Simulation summary

Within MACE-MPA-0 (machine-learned potential), Cu2CoSiS4 (space group I-42m, tetragonal) (at 2.5 GPa) is found to have an average volume per atom of 17.1 Å³ per atom. In the lab, Cu2CoSiS4 (I-42m) at ambient pressure shows a volume of 17.87 Å³/atom (diffraction).
Within CHGNet 0.3.0 (machine-learned potential), MgAl2SnO6 (space group R32, rhombohedral) (at 4 GPa) is found to have an average volume per atom of 9.7 Å³ per atom.
Within DFT (PBEsol), body-centered tetragonal Li3BN2 is found to have an average volume per atom of 9.2 Å³ per atom. Experiment gives Li3BN2 (P42/mnm) a volume of 9.45 Å³/atom (diffraction).
Within rev-vdW-DF2, Ca3SnI8 (space group P3m1) (+1% biaxial strain in the (0001) plane) is found to have an average volume per atom of 40.7 Å³ per atom.